formula, symmetry, system, functional, remark, volume per atom [Å3/atom], lab value
Mn3 Se4 V1, Cmm2, -, r2SCAN+rVV10, -, 24.6, -
As3 Ba5, P63/mcm, -, r2SCAN+rVV10, -, 36.9, -
O16 P4 Sb3 Sn1, Pm, -, r2SCAN, -, 13.8, -
At1 O12 Sc6, R-3, -, r2SCAN, -, 11.9, -
Cu1 F6 K2 Ni1, P4/mbm, -, r2SCAN+U, -, 13.1, -
La4Ir2Sb, Cmcm, -, r2SCAN, -, 30.6, -
Ca8 N4 P1, F-43m, -, r2SCAN, -, 22.5, -
Na2BiF6, P42/mnm, -, r2SCAN, -, 15.4, -
Ga0.054B0.946N, P63/mmc, random substitutional alloy, r2SCAN+rVV10, "The cell didn't keep the structure that is given, since its layers have bonded to each other (one Ga-N contact between them has closed from 3.33 to 2.06 Å), so its values are those of a distorted form", 9.2, -
Sr5Sn2As, I4/mcm, -, r2SCAN, -, 35.5, -
VFePd14, P4/mmm, -, r2SCAN, -, 14.7, -
Cs3 Np2 O7, P21/m, -, r2SCAN, -, 19.2, -
CuAlOTe, P4/nmm, -, r2SCAN, -, 15.9, -
Ca5Sn2As, I4/mcm, -, r2SCAN, -, 29.8, -
monoclinic CuO, C2/c, -, B3LYP, -, 11.2, volume 10.11 Å³/atom (diffraction)
Co1 Mn1, P4/nmm, -, r2SCAN, -, 12.3, -
Ir1 Sn1 Zr1, P-62c, -, MS2, -, 18.9, Ir1 Sn1 Zr1 (P-62m): volume 18.88 Å³/atom (diffraction)
La7 P5 S1, Cmcm, -, r2SCAN+rVV10, -, 28.1, -
Br10 Ir1 Sm6, P-1, -, r2SCAN+rVV10, -, 32.4, -
normal spinel zinc iron oxide, -, -, HSEsol, -, 10.5, volume 10.74 Å³/atom (diffraction)
Br10 Pr6 Rh1, P-1, -, r2SCAN+rVV10, -, 34.2, -
α-elemental terbium, -, -, r2SCAN+D4, -, 32.4, volume 31.97 Å³/atom (diffraction)
Al1 Sr2, C2/m, -, r2SCAN, -, 42.1, -
Co1 Cu1 La2 O6, P21/c, -, r2SCAN+U, -, 11.7, -